First-principles data

We ran PET-OMAD-S (machine-learned potential) on LaCuS2 (space group P3m1, no. 156) and found that its volume is 21.6 Å^3/atom. Experiment gives LaCuS2 (P21/c) a volume of 20.70 Å³/atom (diffraction). We ran mBEEF on CaMgPt2Al (space group I-4m2, no. 119) and found that its E_f is -1.00 eV atom⁻¹. When DyMn2Si2 (space group I4/mmm) is calculated with TM, the volume is 15.2 Å^3/atom. We ran HSE on BaSrH3Br (space group C2/m, no. 12) and found that its calculated bandgap is 2.96 eV.